DFT results

| crystal | space group | system | experiment | theory | remark | result |
|---|---|---|---|---|---|---|
| ScMn2Al5 | I4/mmm, no. 139 | - | - | MS-B86bl | - | electronic DOS in a window of about ±0.4 eV centered on the Fermi energy 0.463 states/eV per atom; spin polarisation in the vicinity of the Fermi level -20.78 %; maximum local spin moment 2.738 μB |
| UAsTe | P4/nmm | (100) surface, 8.1 Å film | - | r²SCAN | - | net magnetization 0.68 μ_B/atom |
| Mg3Sc4Hf | P4/mmm | (110) surface, 11.4 Å film | - | r²SCAN | - | computed bandgap 0.00 eV |
| ordered TiCl1.5Br1.5 | P-62m, no. 189 | - | - | r2SCAN50 | - | computed electronic gap between occupied and empty levels 3.735 eV |
| CaBi2F8 | I4/mmm | - | - | PBEsol+D3(BJ) | - | effective mass of electrons 0.52 m₀ |
| Zr6FeGa2 | P-62m, no. 189 | neutral Ga vacancy defect, 27-site supercell | - | GGA-PBEsol | - | electronic DOS in a window of about ±0.4 eV centered on the Fermi energy 1.112 states/eV per atom |
| Cr3Fe3GeAs2 | P-62m | - | - | HSE | - | computed bandgap 0.00 eV |
| AgCu2TiS4 | I-42m, no. 121 | substitutional Br on the S site, site fraction 1/16 | - | HSE | - | electronic DOS in a window of about ±0.4 eV centered on the Fermi energy 0.472 states/eV per atom |
| LiH3Se2O6 | Pc, no. 7 | neutral O vacancy defect (site 4 of 6), 48-site supercell | undoped LiH3Se2O6 (Pc): optical gap = 4.9 eV (single crystal, 293 K, optical absorption edge) | HSE | - | computed width of the largest electronic gap close to E_F 5.638 eV; computed electronic gap between occupied and empty levels 5.638 eV |
| NaCl-type gallium telluride | - | substitutional P on the Te site, site fraction 1/16 | - | HSE | - | electronic DOS in a window of about ±0.4 eV centered on the Fermi energy 0.335 states/eV per atom |
| ordered Ge1.5Si3.5C | P3m1, no. 156 | - | - | SCAN | - | electronic DOS in a window of about ±0.4 eV centered on the Fermi energy 0.081 states/eV per atom |
| Co2B | I4/mcm | - | ordered moment = 0.8 μB (tetragonal CuAl2-type, for Co) | r²SCAN | - | electronic DOS in a window of about ±0.4 eV centered on the Fermi energy 0.646 states/eV per atom; spin polarisation in the vicinity of the Fermi level -60.14 %; maximum local spin moment 1.451 μB |
| AuCu2InS4 | I-42m | - | - | HSE | doubtful: the average over energy may be far from the value at the Fermi level itself, and can even change the other way | electronic DOS in a window of about ±0.4 eV centered on the Fermi energy 0.480 states/eV per atom |
| HfNi2Cu3 | P6/mmm | - | - | mBEEF | - | electronic DOS in a window of about ±0.4 eV centered on the Fermi energy 0.526 states/eV per atom |
| Ni3InSn2 | P6/mmm, no. 191 | neutral In vacancy defect, 36-site supercell | - | optB88-vdW | - | electronic DOS in a window of about ±0.4 eV centered on the Fermi energy 0.491 states/eV per atom |
| RbZn2BO3Cl2 | R32 | - | a = 4.961, c = 27.221 Å (single crystal, 293 K, single-crystal X-ray diffraction) | HSE | - | lattice parameter a 4.978 Å; c lattice constant 27.80 Å |